Calculations on Ti2WIn (P4/mmm) (+1% uniaxial strain along [110]) with HSE03+SOC yield a N(E) within ~0.2 eV of EF of 0.485 states/eV per atom, an average band velocity magnitude at EF of 4.065 10⁵ m/s, a strain energy of 1.156 meV/atom and a tension-positive uniaxial stress of 2.127 GPa.

Calculations on SrMg4O5 (C2/m) with DFT-r2SCAN yield an average electron effective mass of 0.39 mₑ.

With WC, we obtain for Heusler NbCo₂Al (Fm-3m, no. 225) ((001) biaxial strain, ε = +0.8%) a N(E) within ~0.2 eV of EF of 0.367 states/eV per atom, an average band velocity magnitude at EF of 3.008 10⁵ m/s, a spin polarization P close to the Fermi level of 50.32 % and a highest spin moment of any atom of 0.946 Bohr magnetons. Experiment gives unstrained NbCo2Al (Fm-3m) an ordered moment of 0.67 μB (for Co).

Calculations on WCo₂Cu (I4/mmm, no. 139) (same cell size and shape as WRh₂Cu) with r2SCAN+rVV10 yield a N(E) within ~0.2 eV of EF of 0.858 states/eV per atom, an average band velocity magnitude at EF of 2.452 10⁵ m/s, a spin polarization P close to the Fermi level of -26.49 % and a highest spin moment of any atom of 1.564 Bohr magnetons.

Calculations on CdHg₂ZnTe₄ (Pm, no. 6) with Stillinger-Weber (force field) yield an atomic volume of 32 Å³/atom.

Calculations on Ti₄Ni₄In₂BiSb (I-4, no. 82) ((001) biaxial strain, ε = -0.5%) with DFT-PBEsol yield a lowest ω_opt(Γ) (< 0 if imaginary) of 90.27 cm⁻¹.

With DFT-HSE06, we obtain for BaAg2PtAu (I4mm) an E_f of -0.4 eV per atom.

With optB88-vdW, we obtain for TiPdPtTe3Se3 (R3) an E_f of -0.5 eV per atom.

Calculations on ScPdSi (P-6m2, no. 187) with DFT-PBEsol yield an incompressibility of 134 GPa.

With SCAN, we obtain for Zn₄TeSe₃ (Pm-3m, no. 221) (remark: doubtful: it includes the strain energy of another functional's geometry) an E_f of -0.3 eV per atom.

With r2SCAN+D3(BJ), we obtain for Sb₄S₃SeTe₂ (R3m, no. 160) (applied [11-20]–[1-100] shear of +3.6%) (remark: without LO-TO splitting) an ω_max(Γ) of 261 cm⁻¹.

With r2SCANh, we obtain for AlGaO₂ (Imm2, no. 44) a calculated VBM–CBM gap of 3.8 eV.

With vdW-DF-cx, we obtain for PtRhCuAl3 (Pmm2) (on the lattice of PtAgCuAl3) a N(E) within ~0.2 eV of EF of 0.483 states/eV per atom.

Calculations on WMoS₃Te (P3m1, no. 156) (same cell size and shape as WVS₃Te) with r2SCAN+D3(BJ) (remark: without LO-TO splitting) yield an ω_max(Γ) of 454 cm⁻¹.

With DFT-PBEsol, we obtain for Ti2N (P-31m) an elastic stiffness constant C33 of 374.8 GPa, an elastic stiffness constant C44 of 85.65 GPa, a polycrystalline Poisson's ratio ν (Hill average) of 0.289, a polycrystalline longitudinal elastic wave velocity vl of 8.356 km s⁻¹, a speed of sound (shear waves, polycrystal) of 4.553 km s⁻¹ and a θD from elastic constants of 662.0 K.

With DFT-HSE06, we obtain for V₂Tl (I4/mmm, no. 139) a N(E) within ~0.2 eV of EF of 0.444 states/eV per atom and an average band velocity magnitude at EF of 5.577 10⁵ m/s.